Simulation summary

formula; symmetry; theory; atomic volume [Å^3/atom]; experiment
trigonal Pt2STe2Se; No. 156; PBE+D3(BJ); 21; -
wurtzite AlN; -; PET-OMAD-S (machine-learned potential); 10; volume 10.43 Å³/atom (diffraction)
CdHgTe2; P3m1; Stillinger-Weber (force field); 34; -
TiV2Fe3; P-3m1; PET-OMat-S (machine-learned potential); 12; -
tetragonal Cd2SSe; No. 129; DFT-r2SCAN; 22; -
chalcopyrite AgGaSe2; -; DFT (LDA); 24; volume 24.26 Å³/atom (diffraction)
CuPt-type InGaP2; -; MACE-MPA-0 (machine-learned potential); 23; -
monoclinic Hf2MoWO10; No. 8; PET-MAD-S 1.6 (machine-learned potential); 14; -
cubic Mg3ZnO4; No. 221; DFT-r2SCAN; 9; -
orthorhombic TiTaCo2Si2; No. 31; MACE-MPA-0 (machine-learned potential); 13; -
In5P3Sb2; R3m; DFT-r2SCAN; 29; -
orthorhombic TiTa2NbO8; No. 44; MACE-MPA-0 (machine-learned potential); 12; -
trigonal InGaSb2; No. 156; DFT-r2SCAN; 32; -
orthorhombic W3O8; No. 65; PET-OMat-S (machine-learned potential); 12; -
tetragonal LaRu2Si2; No. 139; PET-MAD-S 1.6 (machine-learned potential); 18; -
AgNbO3; R-3c; MACE-MPA-0 (machine-learned potential); 14; AgNbO3 (Pbcm): volume 12.15 Å³/atom (292 K, diffraction)
Ca6Ge2SO; Fm-3m; DFT (LDA); 23; -
tetragonal BaPbTi2O6; No. 107; PET-OMat-S+D3(BJ) (machine-learned potential); 13; -
tetragonal Sr2CaPbO; No. 123; MACE-MPA-0 (machine-learned potential); 27; -
monoclinic Ge4STe2Se; No. 6; rVV10; 27; -
O3-NaCoO2; -; DFT-PBE; 10; -
orthorhombic PdSn4; No. 68; DFT-PBEsol; 24; volume 23.55 Å³/atom (diffraction)
α-cristobalite SiO2; P41212; MACE-MPA-0 (machine-learned potential); 16; volume 14.36 Å³/atom (301 K, diffraction)
tetragonal SiHfO4; No. 125; DFT-PBEsol; 9; SiHfO4 (I41/amd): volume 10.73 Å³/atom (diffraction)
trigonal SnO2; No. 154; DFT (LDA); 15; SnO2 (P42/mnm): volume 11.92 Å³/atom (diffraction)
monoclinic Mg2Cd2ZnHg3Te8; No. 8; DFT-r2SCAN; 34; -
Mg2SiGeO6; R3; MACE-MPA-0 (machine-learned potential); 10; -
B20 MnSi; -; PET-OMat-S (machine-learned potential); 12; volume 11.82 Å³/atom (diffraction)
rock-salt NiH; -; DFT-r2SCAN; 6; -
orthorhombic Y2Ni2Ge; No. 71; DFT-r2SCAN; 18; -
orthorhombic SnHf3O8; No. 71; SevenNet-l3i5 (machine-learned potential); 13; -
monoclinic Al3Ga3As4Sb2; No. 8; AM05; 25; -